DFT results

| compound | symmetry | system | experiment | theory | calculated band gap [eV] |
|---|---|---|---|---|---|
| Rh₂AgSi(110) slab | P4/mmm | 4.0 Å thick | - | HSE06 | 0.00 |
| Mg₂NF(110) slab | I4₁/amd | 8.9 Å thick | - | HSE06 | 1.94 |
| InGa₂As₂Sb | P1 | - | - | HSEsol | 0.74 |
| Y₄N₃ | R3̄m | - | - | HISS | 0.00 |
| MgHg₄STe₄ | I4̄m2 | - | - | r2SCAN+D3(BJ)-ATM | 0.16 |
| Pt₄NiAu | P4/mmm | - | - | HSEsol | 0.00 |
| Ta₄Ga₂C | - | film with its surfaces parallel to the (100) planes, approximately 7 Å thick, indexed in the unit cell of the ordered structure | - | r2SCAN | 0.00 |
| ordered Hf₂Ge₀.₅Si₀.₅(100) slab | I422 | 6.5 Å thick | - | r2SCAN | 0.00 |
| IrSbP(010) slab | P2₁/c | 9.3 Å thick | - | HSE06 | 0.00 |
| In₃AlP₂As₂ | Cmm2 | - | - | PBE0@PBE | 2.04 |
| Ru₅Ir(101̄0) slab | P6̄2m | 16.2 Å thick | - | r2SCAN | 0.00 |
| HfTi₃C₂As₂ | P3m1 | - | - | HSE06 | 0.00 |
| TiVSn | I4/mmm | - | - | HSE06 | 0.00 |
| Co2NiAl | I-4m2 | (100) surface, 7.3 Å film | - | HSE06 | 0.00 |
| Fe₂Ir(100) slab | C2/m | 8.3 Å thick | - | HSE06 | 0.00 |
| MgCd₃S₃Se(112̄0) slab | P3m1 | 6.2 Å thick | - | LDA | 1.99 |
| CaLa₂Ni₄Ga₂(001) slab | C2/m | 8.0 Å thick | - | HSE06 | 0.00 |
| CdZn₂S₂Se(112̄0) slab | R3m | 3.9 Å thick | - | HSE06 | 3.62 |
| Hf₅NbFe₄(110) slab | P4/mmm | 4.4 Å thick | - | r2SCAN | 0.00 |
| Sc₅As₃Se₃ | Pmm2 | - | - | rMS-RPBEl | 1.50 |
| Cu₂Bi₂O₂SSe | P4mm | nanosheet, number of layers: 2 | bulk BiCuOS0.5Se0.5 (alloy, P4/nmm): band gap = 0.89 eV (infrared diffuse reflectance) | rVV10 | 0.00 |
| MoReS₃Se | P2/m | nanosheet, number of layers: 2 | - | LDA | 0.00 |
| NbNi₂(001) slab | I4/mmm | 11.7 Å thick | - | r2SCAN | 0.00 |
| germanium(IV) nitride | - | film with its surfaces parallel to the (0001) planes, thickness ≈ 8 Å | - | HSE06 | 1.97 |